{"compound": "InBPAs", "space_group": "Pmm2", "method": "PBE", "formation energy [eV/atom]": 0.14}
{"compound": "rhombohedral AlInO3", "space_group": "R3, #146", "system": "under biaxial strain of +2.25% in the (0001) plane, other dimensions fixed", "method": "LDA", "remark": "doubtful", "hole mass (harmonic mean over directions) [m_e]": 3.175}
{"compound": "tetragonal ordered AgIn0.5Ga0.5Se2", "space_group": "I-4, #82", "system": "under biaxial strain of -1.2% in the (110) plane", "method": "PBEsol", "lattice constant c [Å]": 11.39, "density [g/cm³]": 5.822, "mean distance to the nearest neighbour [Å]": 2.490, "shortest distance from Ga to its first shell of neighbours [Å]": 2.427, "longest distance from Ga to its first shell of neighbours [Å]": 2.434, "strain normal to the (110) plane [%]": 1.255}
{"compound": "monoclinic Ti2Sc2O7", "space_group": "C2/m, #12", "system": "ε_[100] = +0.75%, uniaxial", "method": "AM05", "computed smallest direct gap [eV]": 3.902}
{"compound": "tetragonal ordered AlP0.5Sb0.5", "space_group": "P4/mmm, #123", "system": "under an applied pressure of 6 GPa", "method": "optB88-vdW", "density of states within about 0.2 eV of the Fermi level [states/eV per atom]": 0.507}
{"compound": "rhombohedral GeSi13", "space_group": "R3m, #160", "system": "under biaxial strain of -1% in the (0001) plane", "method": "PBE", "strain normal to the (0001) plane [%]": 0.407}
{"compound": "α-NiS", "system": "ε_[1-100] = -1.5%, uniaxial", "method": "PBE", "density of states within about 0.2 eV of the Fermi level [states/eV per atom]": 0.655, "mean Fermi velocity [10⁵ m/s]": 3.287, "energy relative to the unstrained cell [meV/atom]": 0.619, "uniaxial stress, positive in tension [GPa]": -1.056}
{"compound": "monoclinic ordered In0.75Ga0.25N", "space_group": "C2/m, #12", "system": "under biaxial strain of +1.6% in the (001) plane", "method": "PBEsol", "lattice constant a [Å]": 10.34, "lattice constant b [Å]": 4.656, "lattice constant c [Å]": 8.994, "density [g/cm³]": 8.082, "mean distance to the nearest neighbour [Å]": 2.187, "shortest distance from Ga to its first shell of neighbours [Å]": 2.088}
{"compound": "Cu2GaAl2", "space_group": "P3m1", "method": "PBE+D4", "computed band gap [eV]": 0.00}
{"compound": "ordered Mg0.5Cd0.5Br2", "system": "isolated sheet", "method": "PBE", "remark": "without LO-TO splitting", "highest zone-center phonon frequency [cm-1]": 266}
{"compound": "orthorhombic ordered K0.5Na0.5Ta0.5Nb0.5O3", "space_group": "Pmmm, #47", "method": "SevenNet-l3i5 (machine-learned potential)", "remark": "without LO-TO splitting", "highest zone-center phonon frequency [cm-1]": 849}
{"compound": "cubic Al8Ga8Pd7Gd6", "space_group": "Fm-3m, #225", "method": "PBE+U", "net magnetic moment [μB/atom]": 1.57}
{"compound": "monoclinic FeNa2S2O6", "space_group": "C2/m, #12", "method": "PBE+U", "volume [Å³/atom]": 12.9}
{"compound": "Ba2SnRuO6", "space_group": "Fm-3m", "method": "PBE", "density of states within about 0.2 eV of the Fermi level [states/eV per atom]": 0.482, "largest spin moment on one atom [μB]": 1.472}
{"compound": "tetragonal ordered Cs0.5Li0.5TaO3", "space_group": "P4/mmm, #123", "method": "SevenNet-l3i5 (machine-learned potential)", "remark": "without LO-TO splitting", "highest zone-center phonon frequency [cm-1]": 798}
{"compound": "hexagonal MoSSe", "space_group": "P63mc, #186", "system": "under biaxial strain of +2.4% in the (0001) plane", "method": "PBE+D3(BJ)", "energy relative to the unstrained cell [meV/atom]": 15.17, "mean in-plane stress, positive in tension [GPa]": 5.513}
{"compound": "orthorhombic Co3V3Li4O12", "space_group": "F222, #22", "method": "r2SCAN", "net magnetic moment [μB/atom]": 0.46}
{"compound": "orthorhombic Sn3HfO8", "space_group": "Immm, #71", "method": "PBE", "volume [Å³/atom]": 12.7}
{"compound": "orthorhombic GaB2N2P", "space_group": "Amm2, #38", "method": "mBJ", "computed band gap [eV]": 1.71}
{"compound": "ScInN2", "space_group": "R-3m", "method": "PBE", "remark": "without LO-TO splitting", "highest zone-center phonon frequency [cm-1]": 565}
{"compound": "hexagonal CuMgCaS3", "space_group": "P-62m, #189", "method": "PBE", "formation energy [eV/atom]": -1.04}
{"compound": "rock-salt LaP", "space_group": "Fm-3m, #225", "system": "under biaxial strain of +1.2% in the (001) plane", "method": "PBEsol", "volume [Å³/atom]": 27.3, "expt.": "unstrained LaP (Fm-3m): volume 27.34 Å³/atom (diffraction)"}
{"compound": "Nb3AlC2", "space_group": "P63/mmc", "method": "MACE-MPA-0 (machine-learned potential)", "volume [Å³/atom]": 13.7}
{"compound": "orthorhombic NbKO3", "system": "relaxed from orthorhombic Amm2", "method": "MACE-MPA-0 (machine-learned potential)", "energy relative to the Pm-3m structure [meV/atom]": -12.54}
{"compound": "cubic perovskite PbCsCl3", "system": "under biaxial strain of +1.6% in the (001) plane", "method": "r2SCAN", "computed smallest direct gap [eV]": 2.569}
{"compound": "orthorhombic SnPbCs2IBr5", "space_group": "Pmmm, #47", "method": "PBEsol", "volume [Å³/atom]": 40.8}
{"compound": "tetragonal Ca6N2PSb", "space_group": "P4/mmm, #123", "method": "PBEsol", "remark": "without LO-TO splitting", "highest zone-center phonon frequency [cm-1]": 493}
{"compound": "Ba2BiSbO6", "space_group": "P4/mmm", "system": "+2.4% shear strain between [001] and [110]", "method": "PBEsol", "mean distance to the nearest neighbour [Å]": 2.276, "shortest distance from Bi to its first shell of neighbours [Å]": 2.149, "longest distance from Bi to its first shell of neighbours [Å]": 2.274}
{"compound": "tetragonal Al2CuRu", "space_group": "P4/mmm, #123", "method": "PBEsol", "bulk modulus [GPa]": 171}
{"compound": "trigonal ordered Sn0.5Ge0.5Se2", "space_group": "P-3m1, #164", "system": "+3% [0001]/[1-100] shear strain", "method": "r²SCAN+rVV10", "density of states within about 0.4 eV of the Fermi level [states/eV per atom]": 0.201}
{"compound": "NaZnP", "space_group": "P4/nmm", "system": "+1.5% uniaxial strain along [001]", "method": "PBEsol", "remark": "without LO-TO splitting", "highest zone-center phonon frequency [cm-1]": 292}
{"compound": "L10 IrMn", "space_group": "P4/mmm", "system": "+2.4% biaxial strain in the (110) plane", "method": "PBE", "strain normal to the (110) plane [%]": -1.685}